First-principles data

Calculations on Zn2HgCd3Se6 (Cm) with PBE yield a V/N of 27.8 A^3/atom.
With RPBE, we obtain for anatase-type ZrO2 (I41/amd) a V/N of 14.8 A^3/atom. In experiments on ZrO2 (P21/c), the volume is 11.72 Å³/atom (diffraction).
With PBE, we obtain for Al3GaO6 (Cm) a V/N of 9.7 A^3/atom.
Calculations on Ni4TaTi (F-43m) with EAM (force field) yield a V/N of 12.7 A^3/atom.
With GFN1-xTB (tight binding), we obtain for Ga5PAs4 (R3m) a V/N of 23.7 A^3/atom.
With PET-MAD-S 1.6+D3(BJ) (machine-learned potential), we obtain for hexagonal ZnTe (P63mc) a V/N of 28.0 A^3/atom. In the lab, it shows a volume of 27.59 Å³/atom (diffraction).
With PBE, we obtain for Zn6MgO7 (Imm2) (+2% biaxial strain in the (001) plane) a V/N of 12.5 A^3/atom.
Calculations on chalcopyrite InLiTe2 with PET-OMat-S (machine-learned potential) yield a V/N of 34.1 A^3/atom.
Calculations on Al12Co16Mg (I-43m) with PBE yield a V/N of 12.4 A^3/atom.
Calculations on GeSn2 (I-4m2) with GFN1-xTB (tight binding) yield a V/N of 30.1 A^3/atom.
With EAM (force field), we obtain for Ta2WMo2 (Fmmm) a V/N of 16.5 A^3/atom.
With PET-OMat-S (machine-learned potential), we obtain for Sn4GeSeTe4 (R3m) (at 4.5 GPa) a V/N of 28.0 A^3/atom.
With PBE, we obtain for Ga6Ni7Er4 (Im-3m) a V/N of 16.1 A^3/atom.
With LDA, we obtain for Ag (Im-3m) a V/N of 16.4 A^3/atom. When Ag (Fm-3m) is measured, the volume is 17.05 Å³/atom (293 K, diffraction).
Calculations on Ti2SrBaO6 (Cm) (+1.5% biaxial strain in the (001) plane) with PET-OMat-S (machine-learned potential) yield a V/N of 13.0 A^3/atom.
Calculations on TaWCo6 (P4/mmm) with LDA (remark: doubtful) yield a V/N of 11.1 A^3/atom.
Calculations on TeSe2 (P43212) (-1% biaxial strain in the (110) plane) with PET-OMAD-S (machine-learned potential) yield a V/N of 28.6 A^3/atom.
Calculations on AlGa2P3 (P3m1) with MACE-MPA-0 (machine-learned potential) yield a V/N of 20.9 A^3/atom.
Calculations on ZrHfO4 (P-4m2) (+1% uniaxial strain along [100]) with PBE yield a V/N of 11.4 A^3/atom.
With r²SCAN, we obtain for Al2PSb (P-4m2) a V/N of 24.7 A^3/atom.
Calculations on AlSb (F-43m) with PBE yield a V/N of 30.2 A^3/atom. When AlSb (F-43m) is measured, the volume is 28.86 Å³/atom (diffraction).
Calculations on h-BN (P63/mmc) (+0.75% uniaxial strain along [1-100]) with GFN1-xTB (tight binding) yield a V/N of 9.2 A^3/atom. Experimentally, unstrained BN (P63/mmc) has a volume of 9.04 Å³/atom (diffraction).
With PBE+D3(BJ), we obtain for V2S3Te (P3m1) a V/N of 18.1 A^3/atom.
Calculations on cubic Heusler Mn3Ge (Fm-3m) with PET-OMat-S (machine-learned potential) yield a V/N of 11.8 A^3/atom.